First-principles data

## Cu<sub>2</sub>S<sub>4</sub>SnZn (space group I-4)
HSEsol results
volume: 19 Å³/atom
expt.: volume = 20.02 Å³/atom (293 K, diffraction)

## KLaTe<sub>2</sub> (space group R-3m), (10-14) facet
band alignment in G0W0 (on r²SCAN's bands) results
remark: about 0.5 eV less on a face of like energy
ionisation energy by G0W0: 5.66 eV
electron affinity by G0W0 at the most stable face: 2.99 eV